DFT results

Crystal  Space group  Method  V/N [Å³/atom]  experiment
Ta2S5  Pmmn  GGA-PBEsol  26.7  -
BiFe2AlO6  R3, no. 146  GGA-PBE  11.3  -
Li  Im-3m  GGA-PBE  20.2  volume = 21.61 Å³/atom (293 K, diffraction)
La2CoHfO6  P4/mmm, no. 123  PET-OMat-S (machine-learned potential)  13.2  -